{"compound": "rhombohedral InAlO3", "space_group": "R3c, no. 161", "system": "-0.75% [1-100] uniaxial strain", "method": "DFT-PBEsol", "a-axis length [Å]": 5.125, "cell length c [Å]": 13.36, "D_calc [g cm⁻³]": 6.190, "average nearest-neighbour interatomic distance [Å]": 1.931, "shortest O–neighbor distance in the first coordination shell [Å]": 1.886, "maximum first-shell bond length around oxygen [Å]": 2.289}
{"compound": "trigonal Hf2W2AlC3", "space_group": "P-3m1, no. 164", "system": "ε_biax = +1.5% in the (0001) plane", "method": "DFT-r2SCAN", "a-axis length [Å]": 3.250, "cell length c [Å]": 23.59, "D_calc [g cm⁻³]": 12.13, "average nearest-neighbour interatomic distance [Å]": 2.286, "shortest C–neighbor distance in the first coordination shell [Å]": 2.114, "maximum first-shell bond length around carbon [Å]": 2.354}
{"compound": "monoclinic Mg2ZnO3", "space_group": "C2/m, no. 12", "method": "DFT-r2SCAN", "a-axis length [Å]": 15.50, "unit-cell edge length b [Å]": 2.988, "cell length c [Å]": 5.178, "D_calc [g cm⁻³]": 4.761, "average nearest-neighbour interatomic distance [Å]": 2.101}
{"compound": "rhombohedral Zr2Ta3C5", "space_group": "R-3m, no. 166", "system": "ε_biax = -1.2% in the (0001) plane", "method": "DFT-PBEsol", "a-axis length [Å]": 3.162, "cell length c [Å]": 39.59, "D_calc [g cm⁻³]": 11.41, "average nearest-neighbour interatomic distance [Å]": 2.238, "shortest Ta–neighbor distance in the first coordination shell [Å]": 2.212, "maximum first-shell bond length around tantalum [Å]": 2.230}
{"compound": "B1 SrSe", "system": "pressurized to 1 GPa", "method": "DFT-r2SCAN", "a-axis length [Å]": 6.233, "D_calc [g cm⁻³]": 4.569, "average nearest-neighbour interatomic distance [Å]": 3.117, "shortest Se–neighbor distance in the first coordination shell [Å]": 3.117, "maximum first-shell bond length around selenium [Å]": 3.117, "ΔV/V [%]": -2.100, "observed": "SrSe (Fm-3m) at ambient pressure: density = 4.54 g/cm³; SrSe (cF8, Fm-3m) at ambient pressure: a = 6.23 Å"}
{"compound": "beta-Zn2V2O7", "space_group": "C2/m, no. 12", "method": "DFT-PBEsol", "a-axis length [Å]": 6.438, "unit-cell edge length b [Å]": 8.487, "cell length c [Å]": 4.984, "D_calc [g cm⁻³]": 4.336, "average nearest-neighbour interatomic distance [Å]": 1.767, "lattice angle β of the conventional cell [degrees]": 104.2}
{"compound": "rhombohedral WTeO6", "space_group": "R-3, no. 148", "method": "DFT-PBE", "a-axis length [Å]": 5.171, "cell length c [Å]": 13.25, "D_calc [g cm⁻³]": 6.616, "average nearest-neighbour interatomic distance [Å]": 1.919, "shortest W–neighbor distance in the first coordination shell [Å]": 1.918, "maximum first-shell bond length around tungsten [Å]": 1.918}
{"compound": "rhombohedral ordered Cd0.5Hg0.5Se0.5Te0.5", "space_group": "R3m, no. 160", "method": "DFT-PBEsol", "a-axis length [Å]": 4.472, "cell length c [Å]": 21.84, "D_calc [g cm⁻³]": 6.843, "average nearest-neighbour interatomic distance [Å]": 2.686, "shortest Se–neighbor distance in the first coordination shell [Å]": 2.631, "maximum first-shell bond length around selenium [Å]": 2.706}
{"compound": "hexagonal WS2", "space_group": "P63/mmc, no. 194", "system": "ε_biax = +1.2% in the (0001) plane", "method": "PBE+D3(BJ)", "a-axis length [Å]": 3.191, "cell length c [Å]": 12.09, "D_calc [g cm⁻³]": 7.725, "average nearest-neighbour interatomic distance [Å]": 2.415, "shortest S–neighbor distance in the first coordination shell [Å]": 2.415, "maximum first-shell bond length around sulfur [Å]": 2.415, "observed": "unstrained WS2 (tungstenite, P63/mmc): a = 3.18 Å; unstrained WS2 (tungstenite, hexagonal, P63/mmc): density = 7.5 g/cm³ (283 K)"}
{"compound": "orthorhombic CaTiAsI", "space_group": "Pmm2, no. 25", "method": "DFT-PBEsol", "a-axis length [Å]": 4.362, "unit-cell edge length b [Å]": 4.916, "cell length c [Å]": 5.698, "D_calc [g cm⁻³]": 3.938, "average nearest-neighbour interatomic distance [Å]": 2.646}
{"compound": "monoclinic TiGeSi", "space_group": "C2/c, no. 15", "system": "ε_biax = +1.6% in the (001) plane", "method": "DFT-PBEsol", "a-axis length [Å]": 4.960, "unit-cell edge length b [Å]": 8.500, "cell length c [Å]": 4.956, "D_calc [g cm⁻³]": 5.454, "average nearest-neighbour interatomic distance [Å]": 2.569, "shortest Si–neighbor distance in the first coordination shell [Å]": 2.564}
{"compound": "monoclinic InAl5P6", "space_group": "Cm, no. 8", "system": "-1% [010] uniaxial strain", "method": "DFT-PBE", "a-axis length [Å]": 20.53, "unit-cell edge length b [Å]": 3.898, "cell length c [Å]": 6.472, "D_calc [g cm⁻³]": 2.793, "average nearest-neighbour interatomic distance [Å]": 2.389, "shortest In–neighbor distance in the first coordination shell [Å]": 2.515}
{"compound": "TiO2-II", "space_group": "Pbcn", "system": "+0.75% biaxial strain in the (100) plane", "method": "DFT-PBE", "a-axis length [Å]": 4.548, "unit-cell edge length b [Å]": 5.617, "cell length c [Å]": 4.968, "D_calc [g cm⁻³]": 4.180, "average nearest-neighbour interatomic distance [Å]": 1.881, "shortest O–neighbor distance in the first coordination shell [Å]": 1.881, "observed": "TiO2 (Pbcn): a = 4.531, b = 5.501, c = 4.906 Å (powder, on the paper's own axes); unstrained TiO2 (columbite TiO2-II, Pbcn): density = 4.33 g/cm³"}
{"compound": "triclinic Li3AlAs2Mo2O14", "space_group": "P-1, no. 2", "system": "-1.2% [001] uniaxial strain", "method": "DFT-PBE", "a-axis length [Å]": 5.261, "unit-cell edge length b [Å]": 5.499, "cell length c [Å]": 9.474, "D_calc [g cm⁻³]": 4.020, "average nearest-neighbour interatomic distance [Å]": 1.800, "shortest Li–neighbor distance in the first coordination shell [Å]": 2.056, "observed": "Li3AlAs2Mo2O14 (P-1): a = 5.213, b = 5.426, c = 9.474 Å (single crystal, 298 K, single-crystal X-ray diffraction, on the paper's own axes)"}
{"compound": "scheelite-type NaO4I", "method": "DFT-PBEsol", "a-axis length [Å]": 5.340, "cell length c [Å]": 11.72, "D_calc [g cm⁻³]": 4.250, "average nearest-neighbour interatomic distance [Å]": 1.914, "observed": "a = 5.331, c = 11.954 Å (tetragonal), density = 4.174 g/cm³ (H0_4, tetragonal)"}
{"compound": "rhombohedral PbSnSTe", "space_group": "R3m, no. 160", "method": "DFT-PBE", "a-axis length [Å]": 4.388, "cell length c [Å]": 21.57, "D_calc [g cm⁻³]": 6.725, "average nearest-neighbour interatomic distance [Å]": 3.023}
{"compound": "tetragonal YRu2P2", "space_group": "I4/mmm, no. 139", "system": "-2% [001] uniaxial strain", "method": "DFT-r2SCAN", "a-axis length [Å]": 4.048, "cell length c [Å]": 9.379, "D_calc [g cm⁻³]": 7.626, "average nearest-neighbour interatomic distance [Å]": 2.490, "shortest Ru–neighbor distance in the first coordination shell [Å]": 2.339, "maximum first-shell bond length around ruthenium [Å]": 2.339}
{"compound": "rhombohedral ordered Cd0.5Zn0.5Te", "space_group": "R3m, no. 160", "system": "pressurized to 0.5 GPa", "method": "DFT-PBE", "a-axis length [Å]": 4.499, "cell length c [Å]": 22.18, "D_calc [g cm⁻³]": 5.547, "average nearest-neighbour interatomic distance [Å]": 2.715, "shortest Zn–neighbor distance in the first coordination shell [Å]": 2.664, "maximum first-shell bond length around zinc [Å]": 2.721}
{"compound": "Si8C7Ge", "space_group": "Pm", "method": "DFT-PBEsol", "a-axis length [Å]": 5.533, "unit-cell edge length b [Å]": 3.134, "cell length c [Å]": 10.50, "D_calc [g cm⁻³]": 3.478, "average nearest-neighbour interatomic distance [Å]": 1.913, "lattice angle β of the conventional cell [degrees]": 90.13}
{"compound": "tetragonal Mn3Fe3Ni4", "space_group": "P4/mmm, no. 123", "system": "+2.4% [110] uniaxial strain", "method": "DFT-PBEsol", "remark": "doubtful", "a-axis length [Å]": 2.454, "cell length c [Å]": 17.63, "D_calc [g cm⁻³]": 8.873, "average nearest-neighbour interatomic distance [Å]": 2.440, "shortest Fe–neighbor distance in the first coordination shell [Å]": 2.412, "maximum first-shell bond length around iron [Å]": 2.514}
{"compound": "cubic ordered Sn0.5Ge0.5", "space_group": "F-43m, no. 216", "method": "DFT-PBE", "a-axis length [Å]": 6.214, "D_calc [g cm⁻³]": 5.296, "average nearest-neighbour interatomic distance [Å]": 2.691, "shortest Sn–neighbor distance in the first coordination shell [Å]": 2.691, "maximum first-shell bond length around tin [Å]": 2.691}
{"compound": "tetragonal CuAl3", "space_group": "P4/mmm, no. 123", "method": "DFT-PBEsol", "a-axis length [Å]": 2.791, "cell length c [Å]": 7.546, "D_calc [g cm⁻³]": 4.083, "average nearest-neighbour interatomic distance [Å]": 2.640}
{"compound": "trigonal LaLuO3", "space_group": "P3m1, no. 156", "system": "-1.6% [0001] uniaxial strain", "method": "DFT-PBE", "a-axis length [Å]": 3.778, "cell length c [Å]": 5.900, "D_calc [g cm⁻³]": 8.239, "maximum first-shell bond length around oxygen [Å]": 3.103, "mean strain normal to the load axis [%]": 0.372}
{"compound": "orthorhombic MnFe4Co3", "space_group": "Cmm2, no. 35", "system": "ε_biax = +0.75% in the (001) plane", "method": "DFT-PBE", "a-axis length [Å]": 2.832, "unit-cell edge length b [Å]": 4.065, "cell length c [Å]": 16.00, "D_calc [g cm⁻³]": 8.207, "average nearest-neighbour interatomic distance [Å]": 2.445, "shortest Fe–neighbor distance in the first coordination shell [Å]": 2.443}
{"compound": "orthorhombic ordered W0.75Mo0.25Ge0.25Si1.75", "space_group": "Imm2, no. 44", "method": "DFT-PBEsol", "a-axis length [Å]": 4.551, "unit-cell edge length b [Å]": 9.104, "cell length c [Å]": 7.867, "D_calc [g cm⁻³]": 9.341, "average nearest-neighbour interatomic distance [Å]": 2.588}
{"compound": "tetragonal ordered BaHg0.5Zn0.5O2", "space_group": "P4/mmm, no. 123", "system": "ε_biax = +2% in the (001) plane", "method": "DFT-PBE", "a-axis length [Å]": 4.130, "cell length c [Å]": 9.318, "D_calc [g cm⁻³]": 6.317, "average nearest-neighbour interatomic distance [Å]": 2.212, "shortest Hg–neighbor distance in the first coordination shell [Å]": 2.010, "maximum first-shell bond length around mercury [Å]": 2.010}
{"compound": "monoclinic ZrTi2CrC4", "space_group": "C2/m, no. 12", "system": "ε_biax = -0.5% in the (001) plane", "method": "DFT-PBEsol", "a-axis length [Å]": 10.10, "unit-cell edge length b [Å]": 3.072, "cell length c [Å]": 5.302, "D_calc [g cm⁻³]": 5.871, "average nearest-neighbour interatomic distance [Å]": 2.129, "shortest Ti–neighbor distance in the first coordination shell [Å]": 2.111}
{"compound": "trigonal ordered Sn0.25Ge0.25Si0.5O2", "space_group": "P3m1, no. 156", "method": "DFT-PBEsol", "a-axis length [Å]": 5.563, "cell length c [Å]": 9.209, "D_calc [g cm⁻³]": 2.526, "average nearest-neighbour interatomic distance [Å]": 1.653}
{"compound": "Ti2WNiSi4", "space_group": "Pm", "system": "-3% biaxial strain in the (100) plane", "method": "DFT-PBEsol", "a-axis length [Å]": 5.145, "unit-cell edge length b [Å]": 3.545, "cell length c [Å]": 5.904, "D_calc [g cm⁻³]": 6.982, "average nearest-neighbour interatomic distance [Å]": 2.402, "shortest Ni–neighbor distance in the first coordination shell [Å]": 2.303}
{"compound": "hexagonal W6AlSiC4", "space_group": "P-6m2, no. 187", "system": "+1% [1-100] uniaxial strain", "method": "DFT-PBEsol", "a-axis length [Å]": 3.086, "cell length c [Å]": 17.80, "D_calc [g cm⁻³]": 13.73, "average nearest-neighbour interatomic distance [Å]": 2.219, "shortest W–neighbor distance in the first coordination shell [Å]": 2.091, "maximum first-shell bond length around tungsten [Å]": 2.201}
{"compound": "Pb2HfTiO6", "space_group": "P4/mmm", "method": "DFT-PBEsol", "a-axis length [Å]": 4.041, "cell length c [Å]": 7.992, "D_calc [g cm⁻³]": 9.374, "average nearest-neighbour interatomic distance [Å]": 2.137}
{"compound": "monoclinic B6N5P", "space_group": "Cm, no. 8", "method": "rev-vdW-DF2", "a-axis length [Å]": 13.14, "unit-cell edge length b [Å]": 2.575, "cell length c [Å]": 9.057, "D_calc [g cm⁻³]": 2.105, "average nearest-neighbour interatomic distance [Å]": 1.483, "lattice angle β of the conventional cell [degrees]": 121.4}